Calculated properties

| Formula | Space group | System | Theory | Remark | Result | observed |
|---|---|---|---|---|---|---|
| ZrVSi2(100) surface | Pmn21 | 3.7 Å thick film | LDA | - | electron work function 4.29 eV | - |
| Bi2Sb2S3Te3 | C2/m | freestanding sheet, 2-layer | MACE-MPA-0+D3(BJ) (machine-learned potential) | - | cleavage energy E_cl 0.39 J m-2 | - |
| C | - | Si at a substitutional site in a sheet, 1.85% Si substitution | RPBE | doubtful | electron work function 4.14 eV | - |
| YScTa2O8 | P2 | - | GGA-PBE | doubtful | m_e* 2.63 mₑ | - |
| Sc2AlInN4 | Pmm2 | - | LDA | - | average ε_∞ 8.457; direction-averaged n(0) 2.908 | - |
| Ru3Ni(110) surface | Pmmm | 8.6 Å thick film | GGA-PBEsol | - | average nearest-neighbor distance 2.539 angstrom; height difference between the highest and lowest nuclei in the film 6.394 angstrom; minimum distance between any two atoms 2.502 angstrom | - |
| In6Te3Se2S | P3m1 | - | r²SCAN+D3(BJ) | - | enthalpy of formation -0.54 eV per atom | - |
| Ag | Fm-3m | Cu substituting for Ag, 1 in 27 | GGA-PBEsol | - | cell parameter a 4.038 angstrom; average distance from the impurity site to the 12 nearest atoms 2.824 angstrom; relative variation of the volume per atom -1.061 % | - |
| awaruite (Ni3Fe) | - | (111) surface, 4.0 Å thick film | EAM (force field) | - | specific surface energy 1.67 J m-2 | - |
| GeSSe | P-3m1 | neutral vacant Se site, 54-atom cell, μ_i = μ_i(pure element) | r²SCAN+D3(BJ) | - | E_form 0.60 eV | - |
| t-Te(0001) surface | - | 11.9 Å thick film | GGA-PBEsol | - | calculated band gap E_g 0.20 eV | bulk Te (P3221): band gap = 0.33 eV |
| Co2FeSi(110) surface | Fm-3m | 7.8 Å thick film | GGA-PBEsol | - | calculated band gap E_g 0.00 eV | - |
| In4GaPAs4 | R3m | - | SevenNet-l3i5 (machine-learned potential) | - | stiffness matrix element C44 21.46 GPa | - |
| PbSnSe2 | P1 | Au-for-Pb substitution (site 1 of 3), 1-in-6 replacement | GGA-PBEsol | - | substitutional energy 1.69 eV | - |
| Sr2MgIn3Ag2 | I4mm | - | r²SCAN | doubtful: it includes the strain energy of another functional's geometry | SrMg2Ag–SrIn2Ag mixing energy (P4/mmm endmembers as reference) -10.67 meV atom⁻¹ | - |
| HfTiN2(001) surface | Pmmn | 6.2 Å thick film | SevenNet-0 (machine-learned potential) | - | specific surface energy 2.46 J m-2 | - |
| InGa2P2As | - | (100) slab, thickness ≈ 8 Å, indices referred to the ordered cell, N substituted for the outermost As | GGA-PBE | - | IP 5.18 eV | - |
| CaMg2Ni3H9 | P-3m1 | - | revPBE | - | enthalpy of formation -0.24 eV per atom | - |
| ZnSnO3 | C2/m | - | GGA-PBE | - | static dielectric constant κ 9.2 | - |
| ZnSiN2 | P3m1 | - | GGA-PBEsol | - | polycrystalline shear modulus in the Voigt-Reuss-Hill approximation 94.31 GPa; Young's modulus (Voigt–Reuss–Hill average) 241.6 GPa; stiffness matrix element C11 319.3 GPa; stiffness matrix element C12 125.3 GPa | - |
| Ge7Si | P3m1 | neutral vacant Ge site (site 3 of 7), 32 atoms per supercell | GGA-PBEsol | - | average outward displacement of the defect's nearest neighbors -0.588 angstrom; maximum atomic displacement in the host lattice 2.089 angstrom | - |
| Se | P3121 | neutral Se vacancy, 27 atoms per supercell | PBE+D3(BJ) | - | average outward displacement of the defect's nearest neighbors -0.117 angstrom; maximum atomic displacement in the host lattice 0.154 angstrom | - |
| HfN(11-20) surface | P63mc | 3.5 Å thick film | GGA-PBEsol | - | N(E) within ~0.2 eV of E_F 0.478 states/eV per atom | - |
| SnPb2CGe2 | I-4m2 | (100) surface, 4.2 Å film | GGA-PBE | - | calculated band gap E_g 0.00 eV | - |
| Cu2InAl3 | Fmm2 | (110) surface, 4.4 Å film | GGA-PBE | - | electron work function 4.30 eV | - |
| GeSb2Se4 | R-3m | neutral Ge vacancy, 28-atom cell, from the pure elements | BLYP | doubtful: it includes the strain energy of another functional's geometry | E_form 0.25 eV | - |
| CoNiSi2(100) surface | Pmn21 | 7.8 Å thick film | LDA | - | N(E) within ~0.2 eV of E_F 0.482 states/eV per atom | - |
| TaNb3Ru4 | Cmmm | (010) surface, 17.8 Å film | PET-MAD-S 1.6 (machine-learned potential) | - | specific surface energy 2.99 J m-2 | - |
| monoclinic ZrO2 | P21/c | (010) surface, 7.8 Å film | GGA-PBE | - | EA 1.66 eV | ZrO2 (phase not stated): electron affinity = 2.4 eV |
| LiYAgP2 | P2/m | neutral interstitial N atom, 30 atoms per supercell | vdW-DF-cx | - | N(E) within ~0.4 eV of E_F 0.330 states/eV per atom | - |
| CuGaSSe(11-20) surface | P3m1 | 5.9 Å thick film | GGA-PBE | - | EA 4.49 eV | - |
| Mg2ZnCl6 | - | Br-for-Cl substitution (next to 1 Mg and 2 Zn) in a sheet, 1-in-18 replacement | GGA-PBE | - | substitutional energy 0.37 eV | - |